{"formula": "CoNi8", "sg": "I4/mmm", "case": "(411) surface", "xc": "r2SCAN", "work function φ [eV]": 4.66}
{"formula": "cubic Li2PtGe", "sg": "F-43m", "case": "spin-orbit: if heavy", "xc": "the bands' velocities (r2SCAN, with PBEsol's spin-orbit correction)", "Drude plasma energy at the r2SCAN level, with any correction for the spin-orbit interaction [eV]": 7.26}
{"formula": "cubic Co2NbSn", "sg": "Fm-3m", "xc": "r2SCAN", "mean atomic volume [Å³ per atom]": 14.6, "observed": "volume 14.56 Å³/atom (diffraction)"}
{"formula": "trigonal Ga3WMo3Se11", "sg": "P321", "xc": "DD-r2SCANH with spin-orbit coupling", "computed energy band gap [eV]": 1.69}
{"formula": "rhombohedral Sc3B4O", "sg": "R-3m", "case": "(01-15)-oriented surface", "xc": "r2SCAN", "surface formation energy [J/m²]": 2.35}
{"formula": "Cu2Ag6Zn3Si2", "sg": "Pmma", "xc": "r2SCAN", "formation energy per atom [eV/atom]": 0.02}
{"formula": "orthorhombic NaMg2AlSe4", "sg": "Pmn2_1", "xc": "r2SCAN, for one domain at 0 K", "abs(d33) [pC/N]": 13.4}
{"formula": "monoclinic Sn5SiO3", "sg": "P2_1", "xc": "r2SCAN", "magnetic moment [μ_B/atom]": 0.00}
{"formula": "orthorhombic Ga2Al3Ge10P5", "sg": "Pmm2", "xc": "r2SCAN", "mean atomic volume [Å³ per atom]": 21.6}
{"formula": "tetragonal SmPd5Ag4", "sg": "P-4m2", "xc": "r2SCAN", "mean atomic volume [Å³ per atom]": 16.9}
{"formula": "orthorhombic AgCrVO3F3", "sg": "Pnma", "xc": "r2SCAN+U", "formation energy per atom [eV/atom]": -2.28}
{"formula": "tetragonal BeSiS3", "sg": "P4_2/mcm", "xc": "r2SCAN", "mean atomic volume [Å³ per atom]": 18.6}